First-principles data

Compound  Symmetry  System  Method  Remark  Result  measured
GeSSe  -  sheet, on the lattice of SnSSe  DFT-PBEsol  doubtful  ionization energy 6.69 eV  -
ordered CdS₀.₅Se₀.₅  #156  -  DFT (r2SCAN)  -  volume 27.2 Å³/atom  -
Si3GeSn2  Imm2  +1.5% uniaxial strain along [010]  DFT-PBEsol  -  lattice constant a 4.065 Å; lattice constant b 4.201 Å; lattice constant c 17.54 Å; density 4.372 g/cm³; mean distance to the nearest neighbour 2.473 Å; shortest distance from Si to its first shell of neighbours 2.402 Å  -
NbVN₂  #25  -  LDA (VWN)  -  theoretical band gap 0.00 eV  -
CuAlSSe  #25  -  DFT-PBEsol  -  transverse speed of sound in a polycrystal 2.707 km/s; elastic Debye temperature 335.2 K  -
PbSi5N8  Pm  -  MACE-MPA-0 (machine-learned potential)  -  shear modulus (Hill average) 70.87 GPa; Young's modulus (Hill average) 183.2 GPa; Poisson's ratio (Hill average) 0.293; longitudinal speed of sound in a polycrystal 7.167 km/s; transverse speed of sound in a polycrystal 3.880 km/s; elastic Debye temperature 569.8 K  -
Hf2ZrNb2N5  I4mm  -  DFT (r2SCAN)  doubtful: it includes the strain energy of another functional's geometry  formation energy -1.63 eV/atom  -
Zr₅SiN₈  #82  -  DFT-PBE  -  density 5.201 g/cm³; mean distance to the nearest neighbour 1.938 Å; lattice constant a 7.505 Å; lattice constant c 6.760 Å; mean distance from the Zr site to its 4 nearest neighbours 2.121 Å  -
hcp Ag  P63/mmc  -2% biaxial strain in the (0001) plane  LDA (VWN)  -  density of states within about 0.2 eV of the Fermi level 0.286 states/eV per atom; mean Fermi velocity 13.15 10⁵ m/s  -
ZrSSe  #156  -  HSE06@PBE  -  theoretical band gap 0.96 eV  ZrSSe (alloy, P-3m1): band gap 1.32 eV (optical absorption)
ordered Sc₀.₇₅In₀.₂₅N  #166  uniaxially strained by +0.75% along [11̄00]  DFT-PBE  -  volume 11.9 Å³/atom  -
MgZnO2  R-3m  -  DFT (LDA)  -  volume 9.2 Å³/atom  -
NaH₄N₃C₃O₄  #2  uniaxially strained by -1% along [001]  PET-MAD-S 1.6+D3(BJ) (machine-learned potential)  -  volume 9.5 Å³/atom  unstrained NaH4N3C3O4 (P-1): volume 9.97 Å³/atom (296 K, diffraction)
Zr₃Hg  #223  -  DFT (LDA)  -  volume 20.4 Å³/atom  volume 21.48 Å³/atom (diffraction)
Ga₃Al₃As₅Sb  #156  +2% biaxial strain parallel to (0001)  DFT-PBEsol  -  energy relative to the unstrained cell 8.497 meV/atom; mean in-plane stress, positive in tension 2.781 GPa  -
PbGe  I-4m2  -  DFT-PBE  -  theoretical band gap 0.00 eV  -